Calculated properties

At the DFT (r2SCAN) level, the (110) surface plane of FePd₄ in I4/m, #87 (slab thickness = 4.3 Å) shows a calculated band gap of 0.00 eV.

According to r2SCAN+SOC, Ti₅Ru₆Al in Immm, #71 has a calculated band gap of 0.00 eV.

At the SG4 level, ZrRh₈Sb₂ in Immm, #71 shows a calculated band gap of 0.00 eV.

Experimentally, bulk MoAs2 (C2/m) has a band gap of 0 eV (a metal, no gap). At the TASK level, the (110) surface plane of MoAs₂ (molybdenum diarsenide) in C2/m, #12 (slab thickness = 6.1 Å) shows a calculated band gap of 0.00 eV.

At the DFT (PBEsol) level, the (112̄0) surface plane of CoNiSn₄ in R3̄m, #166 (slab thickness = 4.3 Å) shows a calculated band gap of 0.00 eV.

At the HSE12s level, a thin (110)-oriented layer of VWFe₂ (about 8 Å thick, with ruthenium in place of the outermost iron) shows a calculated band gap of 0.00 eV.

According to optB86b-vdW, YNi₄Sb₂ in P4₂/mnm, #136 has a calculated band gap of 0.00 eV.

At the DFT (r2SCAN) level, ordered In₀.₅Al₀.₅Sb in P4̄m2, #115 shows a calculated band gap of 0.89 eV.

At the HISS level, a thin (010)-oriented layer of PtAg₃ (thickness ≈ 8 Å, indexed as {110} in the underlying cubic cell) shows a calculated band gap of 0.00 eV.

As measured, GaP0.6As0.4 (alloy, F-43m) has a band gap of 2.1 eV (300 K). According to DFT (PBEsol), ordered GaP₀.₆As₀.₄ in C2, #5 has a calculated band gap of 1.25 eV.

At the r2SCAN+SOC level, Ti₅Ru₄Ga in P4/mmm, #123 shows a calculated band gap of 0.00 eV.

According to hybrid DFT (HSE06), PtAl2In2Ga in P-4m2 has a calculated band gap of 0.00 eV.

At the hybrid DFT (HSE06) level, a thin (101)-oriented layer of MgZr₂Au₃ (~12 Å thick ({301} of the parent tetragonal lattice), outermost Au replaced by Cu) shows a calculated band gap of 0.00 eV.

According to hybrid DFT (HSE06), Ca₂Bi₂Te₃SeBr₂ in Cm, #8 has a calculated band gap of 1.99 eV.

At the HISS level, Ti₂Co₂In in P4/mbm, #127 shows a calculated band gap of 0.00 eV.

At the hybrid DFT (HSE06) level, YHfIr₂ in Immm, #71 shows a calculated band gap of 0.00 eV.